DFT results

crystal & space group & case & functional & remark & result & experiment \\
\hline
CsTlCl3 & Fm-3m & gap: HSE06, wavelength: 1064, thickness: 500 & r²SCAN+rVV10 with independent particles and HSE06's gap, where absorption reaches 1 per μm & by direct transitions alone, 0.66 eV above the indirect gap & E(α = 1 μm⁻¹) 2.16 eV & - \\
Gd$_{2}$OSi & No. 166 & - & r2SCAN meta-GGA & - & atomic volume 20 A^3/atom & - \\
Cs3NiO2(O2)2 & C2/m & - & r²SCAN+U & the magnetic order is undecided & maximum local magnetic moment 0.80 Bohr magnetons; magnetization 0.15 T & - \\
AsHgK & No. 194 & - & r²SCAN+rVV10 & - & ρ 6.01 g/cm3; signed distance to the hull of all other phases (positive above) -40 meV/atom; cohesive energy 2.03 eV per atom; density of states at the Fermi level 0.03 per eV per atom & - \\
AgAuI$_{2}$ & No. 111 & - & r²SCAN+rVV10 & - & atomic volume 33 A^3/atom & - \\
LiBiSe2 & R-3m & - & r²SCAN+rVV10 & - & ρ 6.51 g/cm3; signed distance to the hull of all other phases (positive above) -21 meV/atom; cohesive energy 3.22 eV per atom & - \\
Cl$_{5}$Ti$_{2}$ & No. 8 & - & r²SCAN+U+rVV10 & the magnetic order is undecided & maximum local magnetic moment 1.41 Bohr magnetons; magnetization 0.21 T; energy of the lowest non-ferromagnetic order relative to the ferromagnetic state 0.0 meV per magnetic atom & - \\
Nb$_{2}$O$_{6}$V & No. 136 & - & r²SCAN+rVV10 & - & maximum local magnetic moment 1.86 Bohr magnetons; magnetization 0.00 T; energy of the lowest non-ferromagnetic order relative to the ferromagnetic state -16 meV per magnetic atom & - \\
IInS$_{3}$Ta & No. 29 & - & r²SCAN+rVV10 & - & atomic volume 28 A^3/atom & - \\
In$_{2}$O$_{4}$W & No. 122 & - & DFT (PBE) & - & atomic volume 23 A^3/atom & - \\
AsCuNU & No. 129 & - & r2SCAN meta-GGA & - & atomic volume 15 A^3/atom & - \\
Pt2TeCl4 & Pm & start: r²SCAN & G₀W₀@r²SCAN & - & min. E$_{g}$^dir (G0W0, r2SCAN start) 3.30 eV; minimum direct gap minus fundamental gap from G0W0 on top of r2SCAN 0.50 eV & - \\
AsLa$_{2}$Sb & No. 166 & - & r2SCAN meta-GGA & - & formation enthalpy -1.7 eV per atom & - \\
CuGeMn$_{2}$Th & No. 107 & - & r2SCAN meta-GGA & - & atomic volume 19 A^3/atom & - \\
3R-copper(I) chromite & - & - & r²SCAN+U & - & ρ 5.62 g/cm3; signed distance to the hull of all other phases (positive above) -50 meV/atom & - \\
CsTl2I2Cl & I4/mmm & - & HSE06 hybrid DFT & - & theoretical energy band gap 3.3 eV & - \\
BeFO$_{3}$P & No. 156 & - & r2SCAN meta-GGA & - & magnetic moment 0.0 μB/atom & - \\
Tl2Cd3Se4 & C2/c & - & HSE06 hybrid DFT & - & theoretical lowest direct bandgap 2.25 eV & - \\
AgF$_{6}$Pb$_{2}$Tl & No. 164 & - & DFT (PBEsol) & - & atomic volume 18 A^3/atom & - \\
CuGaS2 & Pna21 & - & r2SCAN meta-GGA & - & formation enthalpy -0.7 eV per atom & - \\
BaCaSiO$_4$ & No. 143 & - & r2SCAN meta-GGA & - & theoretical energy band gap 5.4 eV & - \\
Li2BeH4 & R-3 & compare: structure & DFT-LDA & - & V$_{LDA}$ 12.25 A^3/atom; LDA formation energy -0.348 eV per atom & Li2BeH4 (P21/c): volume 8.76 Å³/atom (293 K, diffraction) \\
AsMg$_{3}$Sb & No. 11 & - & r²SCAN+rVV10 & - & ρ 3.82 g/cm3; signed distance to the hull of all other phases (positive above) 30 meV/atom; cohesive energy 2.87 eV per atom & - \\
Li$_{2}$S$_{3}$Zr & No. 12 & - & HSE06 hybrid DFT & - & theoretical lowest direct bandgap 2.15 eV & - \\